First-principles data

| Formula | Symmetry | System | Theory | Calculated band-gap energy [eV] | observed |
|---|---|---|---|---|---|
| nitratine (sodium nitrate) | R-3c, no. 167 | - | LDA | 2.99 | - |
| InGaN2 | P-4m2 | -2% biaxial strain in the (110) plane | r2SCAN | 0.67 | In0.5Ga0.5N (alloy, wurtzite, P63mc): band gap 1.75 eV (film, 295 K, optical absorption) |